compound & symmetry & system & lab value & functional & remark & calculated band gap [eV] \\
\hline
InAlAsSb & Ima2, no. 46 & Ima2 ordered phase & - & GGA-PBEsol & - & 0.0 \\
LaAs$_3$O$_8$ & Cm, no. 8 & - & - & HSE06@PBE & - & 3.7 \\
HfSnO$_4$ & Cmmm, no. 65 & - & - & HSE & - & 3.8 \\
SnSe2 & P63mc & on the lattice of SnS2 & unstrained SnSe2 (P-3m1): band gap 1.02 eV & r2SCAN+D3(BJ) & - & 0.4 \\
Pb2MgSSe2 & Immm & - & - & r2SCAN0 & - & 2.0 \\
Co$_2$NiSi$_6$ & I4/mmm, no. 139 & +2% uniaxial strain parallel to [110] & - & GGA-PBE & - & 0.0 \\
defect chalcopyrite mercury gallium selenide & - & +2% (001) biaxial strain & unstrained HgGa2Se4 (defect chalcopyrite, I-4): band gap 1.95 eV (298 K) & PBE0@PBE & - & 2.4 \\
Mo$_3$Ru$_6$Co & P3m1, no. 156 & under biaxial strain of -2.25% in the (0001) plane, other dimensions fixed & - & GGA-PBEsol & - & 0.0 \\
ordered Mg$_{0.5}$Zn$_{0.5}$O & P$\bar{4}$m2, no. 115 & +2.4% (001) biaxial strain & Mg0.5Zn0.5O (alloy): band gap 4.5 eV (film, metastable solid solution) & HSE06@PBE & - & 3.5 \\
Li$_2$CdSiO$_4$ & C2/m, no. 12 & under biaxial strain of +2.4% in the (001) plane, other dimensions fixed & - & HSE06@PBE & - & 3.9 \\
NaFeN & P63mc & +1% biaxial strain in the (10-10) plane & - & r²SCAN & - & 0.5 \\
ordered W$_{0.375}$Mo$_{0.625}$N & P$\bar{6}$m2, no. 187 & at 5 GPa & - & TPSS & - & 0.0 \\
ordered Ga$_{0.5}$Al$_{0.5}$N & P3m1, no. 156 & +1% (0001) biaxial strain & - & GW (G0W0 from PBE) & doubtful: the step to a band edge, which was taken from another method's bands, may not hold here & 4.0 \\
In$_6$P$_3$As$_2$Sb & P$\bar{4}$m2, no. 115 & at 8 GPa & - & revTPSS & - & 0.5 \\
GaAl4As5 & R3m & -1.2% uniaxial strain along [0001] & - & mBJ & - & 2.0 \\
Pb$_2$AlNbO$_6$ & P4/mmm, no. 123 & - & - & GGA-PBEsol & - & 0.8 \\
MgCdSn$_2$O$_4$ & P3m1, no. 156 & - & - & PBEsol+D3(BJ) & - & 0.0 \\
vacancy-ordered double perovskite rubidium hexachlorostannate & Fm$\bar{3}$m, no. 225 & +3% uniaxial strain parallel to [110] & unstrained Rb2SnCl6 (Fm-3m): optical gap 4.42 eV (powder, diffuse reflectance) & GGA-PBEsol & - & 2.4 \\
Hg$_4$S$_2$SeTe & P3m1, no. 156 & P3m1-ordered, unlike-pair fraction 20% & - & r²SCAN & - & 0.0 \\
MoRu11 & R32 & - & - & vdW-DF & - & 0.0 \\
gahnite (zinc aluminate) & - & -1.5% (001) biaxial strain & - & HSE06@PBE & - & 5.8 \\
ordered In$_{0.5}$Ga$_{0.5}$Se & P6$_3$mc, no. 186 & -1.5% (0001) biaxial strain & - & GW (G0W0 from PBE) & - & 1.6 \\
BaNi$_2$GaSi & I4mm, no. 107 & - & - & LAK & - & 0.0 \\
NaAlH$_4$ (sodium alanate) & I4$_1$/a, no. 88 & -3% (001) biaxial strain & - & WC & - & 4.3 \\